DFT results

monoclinic ordered Sn0.5Ge0.5S0.25Se0.75 (#6) by rVV10 => electron effective mass 0.33 electron masses
orthorhombic ordered Ta0.5Nb0.5C (#25) by PET-OMAD-S (machine-learned potential) (remark: without LO-TO splitting) => highest zone-center phonon 543 cm⁻¹
orthorhombic TaMoCo2 (#65) by DFT-PBEsol => formation energy -0.04 eV per atom
trigonal ordered In0.25Ga0.75Se0.25S0.75 (#156), -3% uniaxial strain along [0001] by PBE+D3(BJ) => lowest optical phonon at the zone centre (negative if imaginary) 26.74 cm⁻¹
tetragonal MgNd (#123), -2% biaxial strain in the (001) plane by DFT (r2SCAN) => magnetic moment 0.00 μB per atom
WMoSe6 (Amm2) by rVV10 => volume 25.6 Å³ per atom
Mg8S7Se (P3m1), -0.5% uniaxial strain along [1-100] by DFT-PBE => volume 23.5 Å³ per atom
Ge2WO5 (C2/m) by PET-MAD-S 1.6 (machine-learned potential) => lowest optical phonon at the zone centre (negative if imaginary) 44.79 cm⁻¹
tetragonal BaAl4 (#139), +1.5% biaxial strain in the (001) plane by DFT (LDA) => volume 22.9 Å³ per atom
orthorhombic Hf3GeO8 (#65), at 12 GPa by LAK => calculated band gap 2.23 eV
monoclinic ordered Sn0.25Ge0.5Si0.25 (#8), Cm order with 50% unlike pairs by revTPSS (remark: doubtful: it includes the strain energy of another functional's geometry) => energy relative to the Cm order with 62% unlike pairs 9.429 meV/atom
HfZr2TiO8 (Amm2) by DFT-PBE => volume 11.2 Å³ per atom
orthorhombic ordered In0.875Ga0.125 (#65), +0.75% uniaxial strain along [100] by DFT-PBE => density of states within about 0.2 eV of the Fermi level 0.462 states/eV per atom, uniaxial stress, positive in tension 0.210 GPa
cubic TaC (#216), at 3 GPa by SevenNet-0 (machine-learned potential) => shear modulus (Hill average) 36.44 GPa, Young's modulus (Hill average) 103.8 GPa, enthalpy relative to the rocksalt structure 542.8 meV/atom; vs lab value: TaC (B1, Fm-3m) at ambient pressure: shear modulus 220 GPa (300 K); TaC (Fm-3m) at ambient pressure: Young's modulus 560 GPa
trigonal ordered In0.75Ga0.25Se (#156) by PET-OMat-S+D3(BJ) (machine-learned potential) => volume 28.2 Å³ per atom
3R-MoS2 (R3m), +1% biaxial strain in the (0001) plane by PET-MAD-S 1.6+D3(BJ) (machine-learned potential) => volume 18.1 Å³ per atom; vs lab value: unstrained MoS2 (R3m): volume 17.73 Å³/atom (diffraction)